Computed values

[MACE-MPA-0 (machine-learned potential)] 4H-SiC, +2% uniaxial strain along [11-20]: volume = 11 Å³/atom; vs measured: unstrained SiC (R3m): volume 10.36 Å³/atom (diffraction)
[LDA] GaSb3SeTe5 (Pm): volume = 29 Å³/atom
[PBE] ordered MgSn0.5Si0.5N2 (I-4): volume = 12 Å³/atom
[MACE-MPA-0+D3(BJ) (machine-learned potential)] Bi3SbTe6 (R3m), +2% biaxial strain in the (0001) plane: volume = 34 Å³/atom
[PBEsol] Fe5Co3 (Im-3m): volume = 11 Å³/atom
[PBEsol] In4PAsSb2 (P3m1): volume = 30 Å³/atom
[PET-OMat-S (machine-learned potential)] Zr2NbWC4 (C2/m), -1.2% uniaxial strain along [100]: volume = 12 Å³/atom
[r2SCAN] SrCeO3 (P3m1): volume = 15 Å³/atom
[PET-MAD-S 1.6 (machine-learned potential)] PdPtSbCd (P3m1): volume = 20 Å³/atom
[LDA] In2PI (P-6m2): volume = 35 Å³/atom
[PBE] WSe3 (Pm-3m): volume = 30 Å³/atom
[r2SCAN] HgGa2S4 (Ama2): volume = 23 Å³/atom; vs measured: HgGa2S4 (I-4): volume 22.21 Å³/atom (diffraction)